First-principles data

| Compound | Space group | Functional | Volume [Å³/atom] | observed |
|---|---|---|---|---|
| CoGe2Mn | #11 | r2SCAN meta-GGA | 15.6 | - |
| 1T-molybdenum(IV) sulfide | - | r2SCAN+rVV10 | 17.9 | MoS2 (R3m): volume = 17.68 Å³/atom (diffraction) |
| CaCdO3TeV | #4 | r2SCAN meta-GGA | 20.4 | - |
| AuInO4Zn2 | #160 | r2SCAN meta-GGA | 13.2 | - |